## ScPb2NbO6 (space group Pmm2), +1% uniaxial strain along [010]
DFT (LDA) results
theoretical band gap: 2.27 eV
measured: unstrained ScPb2NbO6 (alloy, Pm-3m): band gap 3.2 eV (optical absorption edge)

## chalcopyrite CuTlSe2
DFT-PBEsol results
a: 5.842 Å
lattice parameter c: 11.78 Å
D_calc: 7.036 g/cm^3
average nearest-neighbour interatomic distance: 2.468 Å
shortest Tl nearest-neighbour distance: 2.702 Å
maximum distance from Tl to its first-shell neighbors: 2.702 Å
measured: a = 5.844, c = 11.65 Å (chalcopyrite, 298 K, low-temperature form), density 7.11 g/cm³ (chalcopyrite, L.T.)